Pd5AuSb [P4/mmm] by PBEsol => frequency of the lowest Γ-point optical mode (negative values denote imaginary frequencies) 93.04 1/cm
Pd9Mn2Zr [P4/mmm, no. 123] by PET-OMat-S (machine-learned potential) => B0 144 GPa
In2AlCu3Rh6 [C2/m, no. 12] by PBEsol => average nearest-neighbor distance at the 12-coordinate Rh site 2.742 Å
C (carbon) [Fd-3m, no. 227] by mBEEF => atomic volume 5.6 Å³/atom; vs observed: volume = 5.67 Å³/atom (303 K, diffraction)
Sn2InPd3Sb6 [R-3, no. 148] by PBEsol => theoretical electronic band gap 0.00 eV
VNbF6 [Fm-3m, no. 225] by r2SCAN (remark: not the ground state) => lattice constant a 8.047 Å, D_calc 3.286 g/cm^3, avg. NN distance rNN 1.991 Å
ZrGeO4 (zirconium germanate) [P4/nbm, no. 125] by AK13 (remark: doubtful) => hole conductivity effective mass (directional harmonic mean) 2.583 m_e
Ti2SbBi [R-3m] by HSE06 => theoretical electronic band gap 0.00 eV
Al5N3As2 [R3m, no. 160] by PET-OMat-S (machine-learned potential) (remark: without LO-TO splitting) => top zone-centre optical mode 765 1/cm
Sn2CrO6 [P4_2/mnm, no. 136], uniaxial [110] strain of -2.4% by r2SCAN => largest single-site spin moment (m_max) 2.086 μ_B, median of the optical transition energies 5.060 eV, E(ε) − E(0) 8.652 meV per atom, uniaxial stress (+ tensile, − compressive) -10.03 GPa
C10H6Cl2N2S2 [P-1, no. 2], under 4 GPa pressure by evGW0@r²SCAN => theoretical electronic band gap 3.92 eV
Al3AuNi4 [P4/mmm, no. 123] by PET-OMat-S (machine-learned potential) (remark: without LO-TO splitting) => top zone-centre optical mode 388 1/cm
Ca3SiO5 (tricalcium silicate) [I4/mcm, no. 140] by r2SCAN => ΔEf -3.27 eV atom⁻¹; vs observed: Ca3SiO5 (phase not stated): formation enthalpy = -688.4 kcal/mol (298 K)
Al3BP4 [Amm2] by HSE06 => theoretical electronic band gap 1.66 eV
Kr [Fm-3m] by HSE06+D3 => D_calc 2.520 g/cm^3; vs observed: Kr (solid, Fm-3m): density = 3.09 g/cm³ (solidified gas)
ZnPt6Sc [P4/mmm, no. 123] by r2SCAN => elastic stiffness coefficient c33 315.4 GPa, elastic stiffness coefficient c44 114.8 GPa, VRH Poisson's ratio 0.321, vL (polycrystal) 4.471 km s⁻¹, polycrystalline shear wave velocity 2.294 km s⁻¹, Debye temperature from elastic constants 308.5 K
TaZrHfTiSe8 [Cm, no. 8], under 4 GPa pressure by r²SCAN+rVV10 => DOS within ~0.4 eV of EF 0.318 states/eV per atom
Cu4AgRu3 [Cm, no. 8] by r2SCAN => DOS within ~0.2 eV of EF 0.726 states/eV per atom
Ga2S3 (gallium sesquisulfide) [R-3m, no. 166], under 4.5 GPa pressure by M08-SO => theoretical electronic band gap 2.84 eV; vs observed: Ga2S3 (Cc) at ambient pressure: band gap = 2.8 eV
Nb8AlCo3Mo4 [Pm-3m] by MACE-MPA-0 (machine-learned potential) => vL (polycrystal) 5.791 km s⁻¹, polycrystalline shear wave velocity 2.728 km s⁻¹, Debye temperature from elastic constants 363.7 K
hexagonal zirconium monoxide, +0.5% (0001) biaxial strain by PET-MAD-S 1.6 (machine-learned potential) => atomic volume 13.1 Å³/atom; vs observed: unstrained ZrO (Fm-3m): volume = 12.33 Å³/atom (diffraction)
Hf2N [P42/mnm] by r²SCAN-L => DOS within ~0.2 eV of EF 0.414 states/eV per atom
CsCr5Se8 [C2/m], at 0.5 GPa by r2SCAN => lattice constant a 18.98 Å, length of lattice vector b 3.684 Å, lattice parameter c 9.192 Å, D_calc 5.474 g/cm^3, avg. NN distance rNN 2.583 Å
inverse perovskite AlTi3N, ε = +3.6% along [001], all other strain components zero by HSE06 => theoretical electronic band gap 0.00 eV